Task: estimate the HSE06@PBE result for AlH3 in R-3c (at 20 GPa).
Answer: calculated band-gap energy 3.85 eV
Experiment gives AlH3 (R-3c) at ambient pressure an optical gap of 3.72 eV (powder, UV-vis diffuse reflectance absorption edge).